Calculated properties

Task: estimate the MACE-MPA-0 (machine-learned potential) result for Fe3InC (Pm-3m).
Answer: mean atomic volume 11.7 Å3/atom

Task: estimate the LDA result for fluorite CaF2.
Answer: mean atomic volume 12.7 Å3/atom
Experimentally, it has a volume of 13.50 Å³/atom (100 K, diffraction).

Q: What does r²SCAN give for RuIrO4 (Cmmm)?
A: The mean atomic volume is 10.6 Å3/atom.

Task: estimate the PET-OMat-S (machine-learned potential) result for α-cristobalite GeO2 (P41212).
Answer: mean atomic volume 15.7 Å3/atom
In experiments on GeO2 (P42/mnm), the volume is 9.21 Å³/atom (diffraction).

Q: What does LDA give for In3AlGaP5 (Cm)?
A: The mean atomic volume is 22.7 Å3/atom.

Q: What does GFN1-xTB (tight binding) give for Ga4AlAs5 (Cm)?
A: The mean atomic volume is 23.6 Å3/atom.

Task: estimate the Stillinger-Weber (force field) result for HgZnSSe (P3m1).
Answer: mean atomic volume 23.9 Å3/atom

Q: What does SevenNet-0+D3(BJ) (machine-learned potential) give for In6Se5S (Cm)?
A: The mean atomic volume is 29.2 Å3/atom.